DFT results

La3Rb3S3SeTe2 (space group Cm, monoclinic); HSE06 hybrid DFT; heat of formation -1.92 eV atom⁻¹
ZnHfN2 (space group I41/amd); HSE06 hybrid DFT; calculated smallest valence-to-conduction band gap at the same k-point 2.402 eV
LaGaAl3 (space group I4mm); PBEsol+D3(BJ); electronic DOS in a window of about ±0.2 eV centered on the Fermi energy 0.451 states/eV per atom
Ga2In2NSb3 (space group P3m1, trigonal); r2SCAN meta-GGA; heat of formation 0.04 eV atom⁻¹
Be3ZnSe4 (space group P-43m), at 5 GPa; vdW-DF3-opt1; calculated smallest valence-to-conduction band gap at the same k-point 2.564 eV
BiSbSnSr2 (space group P21/m, monoclinic); DFT (PBEsol); cell volume per atom 35.9 A^3/atom
BaBiO6P (space group P312, trigonal); MACE-MPA-0 (machine-learned potential); K_0 83 GPa
AlPbO3 (space group P-31m); LAK; reciprocal of the direction-averaged inverse hole effective mass 0.198 m0
ordered In0.4Al0.6P0.4Sb0.6 (space group R3m, rhombohedral); DFT (PBEsol); K_0 57 GPa
Ba2Co3MnSb4 (space group C222, orthorhombic); HSE06 hybrid DFT; net magnetization 0.90 Bohr magnetons per atom
cubic perovskite CaFeO3 (space group Pm-3m); r2SCAN+SOC; net magnetization 0.73 Bohr magnetons per atom
GeO4Ti (space group Cc, monoclinic); HSE06 hybrid DFT; calculated band gap E_g 6.22 eV
NTiV2 (space group P4/nmm, tetragonal); DFT (PBEsol) (remark: without LO-TO splitting); highest phonon wavenumber at q = 0 (without LO–TO splitting) 638 cm⁻¹
O2ScTa (space group R3m, rhombohedral); HSE06 hybrid DFT (remark: doubtful: it includes the strain energy of another functional's geometry); heat of formation -2.01 eV atom⁻¹
CrRh3 (space group P63/mmc, hexagonal); r2SCAN+rVV10; calculated band gap E_g 0.00 eV
Au5La (space group P4/mmm, tetragonal); DFT (PBEsol); electronic DOS in a window of about ±0.2 eV centered on the Fermi energy 0.361 states/eV per atom; Voigt–Reuss–Hill shear modulus 26.16 GPa; VRH Young's modulus 73.18 GPa; elastic modulus C11 124.9 GPa; elastic modulus C12 109.4 GPa; elastic modulus C13 115.3 GPa
barium metaniobate (BaNb2O6) (space group C2/m, monoclinic); PET-MAD-S 1.6 (machine-learned potential); cell volume per atom 15.7 A^3/atom [experiment: BaNb2O6 (P21/c): volume 13.86 Å³/atom (diffraction)]
Cd4PdSr (space group P-6m2, hexagonal), in the SrPdAg4 lattice; SCAN+rVV10; calculated band gap E_g 0.00 eV
Hf2Si6Ti (space group C222, orthorhombic); rSCAN; heat of formation -0.46 eV atom⁻¹
MgAlIn2 (space group I-4m2), -1.5% biaxial strain in the (001) plane; MACE-MPA-0 (machine-learned potential); E_strained − E_unstrained 1.608 meV/atom; mean biaxial stress (tension positive) -0.765 GPa
ordered Cd0.25Hg0.5Zn0.25Te (space group Pmm2, orthorhombic); MACE-MPA-0 (machine-learned potential); K_0 36 GPa
AgAu3Zn2 (space group P4/mmm, tetragonal), in the Au3AgCu2 lattice; PBEsol+SOC; calculated band gap E_g 0.00 eV
ordered Al2Se1.5S1.5 (space group Cm, monoclinic), uniaxial strain ∥ [001]: -1%; revPBE0; calculated smallest valence-to-conduction band gap at the same k-point 3.184 eV
InY2AlN4 (space group I-4); revTPSS; cell volume per atom 15.4 A^3/atom
CuGa3P2S2 (space group P-4m2, tetragonal); SG4; min. optical phonon freq. at Γ (imag. as negative) 66.98 cm⁻¹
ordered MgS0.8Se0.2 (space group R3m, rhombohedral); mTASK; calculated band gap E_g 5.52 eV
CuSn (space group P6/mmm); r2SCAN+SOC; cell volume per atom 19.1 A^3/atom [experiment: CuSn (P63/mmc): volume 19.33 Å³/atom (diffraction)]
HfO8PbSr4 (space group P2/m, monoclinic), +6.75% shear, axes [001] and [010]; DFT (PBEsol); E_strained − E_unstrained 13.13 meV/atom; shear stress 4.150 GPa
AsCl4Sb3Te4 (space group Cm, monoclinic), -3% (001) biaxial strain; rVV10; E_strained − E_unstrained 7.114 meV/atom; mean biaxial stress (tension positive) -1.185 GPa
ordered Hg0.4Mg0.6S0.8Se0.2 (space group R3m, rhombohedral); PET-OMat-S (machine-learned potential); cell volume per atom 25.3 A^3/atom
nitrosyl fluoride (NOF) (space group P212121, orthorhombic), under an applied pressure of 4.5 GPa; GW (G0W0@LDA) (remark: doubtful: the cells may differ in a second way, such as a distortion that only some of them made, so their differences needn't come from the stated change); calculated smallest valence-to-conduction band gap at the same k-point 4.897 eV
TiSi3C4 (space group Amm2), +2% biaxial strain in the (001) plane; DFT (PBEsol); calculated smallest valence-to-conduction band gap at the same k-point 1.650 eV